Computed values

DFT-PBEsol gives PbSc<sub>2</sub>HfO<sub>6</sub> (space group P4/mmm) an energy of formation of -2.60 eV/atom. DFT (r2SCAN) gives YScGa<sub>2</sub>N<sub>4</sub> (space group R-3m) an energy of formation of -1.06 eV/atom. DFT-PBEsol predicts that LiAgB<sub>2</sub>Si<sub>2</sub> (space group P-3m1) (lattice fixed to that of LiCuB<sub>2</sub>Si<sub>2</sub>) has a density of states within about 0.2 eV of the Fermi level of 0.134 states/eV per atom. DFT-PBEsol predicts that tantalum(V) oxide (space group Pmmn) ((001) biaxial strain, ε = +2.25%) has a volume of 14.3 Å³/atom. Experiment gives unstrained Ta2O5 (Pmmm) a volume of 12.73 Å³/atom (diffraction). DFT-PBEsol predicts that hcp yttrium (space group P6<sub>3</sub>/mmc) has a density of states within about 0.2 eV of the Fermi level of 1.875 states/eV per atom and a mean Fermi velocity of 3.007 10⁵ m/s. DFT (r2SCAN) predicts that a sheet of Hf<sub>3</sub>S<sub>4</sub>Se<sub>2</sub> (both in-plane lattice constants changed by -0.75%) (remark: doubtful) has a mean electron mass of 0.41 m_e. SevenNet-l3i5 (machine-learned potential) predicts that Al2PbSnO6 (space group Pmm2) has an energy of formation of -1.59 eV/atom. DFT-PBEsol gives SnSi<sub>2</sub> (space group I-4m2) (lattice fixed to that of GeSi<sub>2</sub>) an elastic constant C33 of 162.5 GPa, an elastic constant C44 of 43.08 GPa, a Poisson's ratio (Hill average) of 0.379, a longitudinal speed of sound in a polycrystal of 6.250 km/s, a transverse speed of sound in a polycrystal of 2.764 km/s and an elastic Debye temperature of 337.5 K. PET-OMat-S (machine-learned potential) predicts that GdHf<sub>2</sub>Ge<sub>2</sub> (space group I4/mmm) (remark: without LO-TO splitting) has a top optical phonon of 242 cm-1. rVV10 predicts that PbSi<sub>3</sub>C<sub>2</sub>Ge<sub>2</sub> (space group P3m1) has an energy of formation of 0.24 eV/atom. MACE-MPA-0 (machine-learned potential) gives PbCaSn<sub>2</sub>O<sub>6</sub> (space group P4/mmm) a shear modulus (Hill average) of 80.96 GPa, a Young's modulus (Hill average) of 205.6 GPa, an elastic constant C11 of 274.9 GPa, an elastic constant C12 of 86.95 GPa, an elastic constant C13 of 84.75 GPa and an elastic constant C33 of 275.5 GPa. DFT-PBEsol predicts that HgZn<sub>5</sub>Te<sub>6</sub> (space group Cm) ((100) biaxial strain, ε = -3%) has a hole mass (harmonic mean over directions) of 0.162 m_e, an energy relative to the unstrained cell of 17.20 meV/atom and a mean in-plane stress, positive in tension of -3.205 GPa. DFT (LDA) gives a sheet of Ge<sub>2</sub>PBr (uniaxial strain of +2.4% parallel to the shortest primitive vector) a calculated band gap of 0.87 eV. rev-vdW-DF2 predicts that ordered GeS<sub>0.25</sub>Se<sub>0.75</sub> (space group Pm) (uniaxially strained by -1% along [010]) has a longest distance from S to its first shell of neighbours of 2.496 Å and a mean transverse strain of 0.477 %. DFT-PBE gives CrTaO4 (space group Cmmm) (-1% biaxial strain in the (001) plane) a lattice constant a of 6.454 Å, a lattice constant b of 6.574 Å, a lattice constant c of 3.094 Å, a density of 7.513 g/cm³, a mean distance to the nearest neighbour of 1.985 Å and a shortest distance from Ta to its first shell of neighbours of 1.972 Å. DFT-PBE predicts that V2S5 (space group Pmmn) (at 1.5 GPa) has an enthalpy relative to the Cmmm structure of -82.27 meV/atom. vdW-DF-cx gives SnSTe (space group P3m1) (at 6 GPa) a density of states within about 0.4 eV of the Fermi level of 0.402 states/eV per atom. DFT-PBEsol predicts that calcium boride (space group Pm-3m) has a lowest optical phonon at the zone centre (negative if imaginary) of 122.8 cm⁻¹. rev-vdW-DF2 gives SnMgS<sub>2</sub> (space group P4mm) a hole mass (harmonic mean over directions) of 0.730 m_e. PET-OMAD-S (machine-learned potential) gives rutile TiO2 (space group P42/mnm) (-2.4% biaxial strain in the (100) plane) an energy relative to the unstrained cell of 11.55 meV/atom and a mean in-plane stress, positive in tension of -7.399 GPa. DFT-PBEsol predicts that ordered Ba<sub>0.75</sub>Sr<sub>0.25</sub>Te (space group Pm-3m) (uniaxially strained by +1% along [110]) has a lowest optical phonon at the zone centre (negative if imaginary) of 39.72 cm⁻¹, a mean electronic relative permittivity of 6.243 and a long-wavelength refractive index (mean over directions) of 2.499. DFT-PBEsol gives InBiS<sub>2</sub> (space group P-6m2) a density of 5.777 g/cm³, a mean distance to the nearest neighbour of 2.705 Å, a lattice constant a of 3.825 Å, a lattice constant c of 8.798 Å and a mean distance from the Bi site to its 6 nearest neighbours of 2.803 Å. r²SCAN+D3(BJ) predicts that Nb2Mo2S5Se3 (space group P3m1) (+0.8% biaxial strain in the (0001) plane) has a strain normal to the (0001) plane of -0.249 %. SevenNet-0+D3(BJ) (machine-learned potential) gives ordered MoS<sub>0.5</sub>Se<sub>1.5</sub> (space group P3m1) ((0001) biaxial strain, ε = +1.5%) an energy relative to the unstrained cell of 5.818 meV/atom and a mean in-plane stress, positive in tension of 3.166 GPa. PW91 gives HgInS<sub>2</sub> (space group P6<sub>3</sub>/mmc) a calculated band gap of 0.00 eV. PET-OMAD-S+D3(BJ) (machine-learned potential) gives ZrSnS<sub>4</sub> (space group P2/m) (uniaxially strained by -2% along [001]) a volume of 20.7 Å³/atom. DFT (LDA) gives HfZrTiS6 (space group P3m1) a calculated band gap of 0.16 eV. DFT-PBEsol gives tetragonal lead titanium oxide (space group P4mm) ((001) biaxial strain, ε = -1%) (remark: without LO-TO splitting) a top optical phonon of 691 cm-1. In the lab, unstrained PbTiO3 (tetragonal, P4mm) shows a highest zone-centre phonon of 794 cm⁻¹ (single crystal, A1(LO3) mode, Raman). DFT-PBE predicts that TiNbSi<sub>4</sub> (space group Amm2) (-4.5% biaxial (001) strain at constant perpendicular cell length) has a mean distance to the nearest neighbour of 2.424 Å, a shortest distance from Si to its first shell of neighbours of 2.356 Å and a longest distance from Si to its first shell of neighbours of 2.746 Å. PBE+D3(BJ) gives ReSTe (space group P-6m2) (at 8 GPa) a change in volume of -10.67 %. DFT-PBEsol predicts that YInAl<sub>2</sub>O<sub>6</sub> (space group R32) has a mean electron mass of 0.35 m_e. hybrid DFT (HSE06) gives rock salt lead monotelluride a calculated band gap of 1.22 eV. When it is measured, the band gap is 0.32 eV (298 K).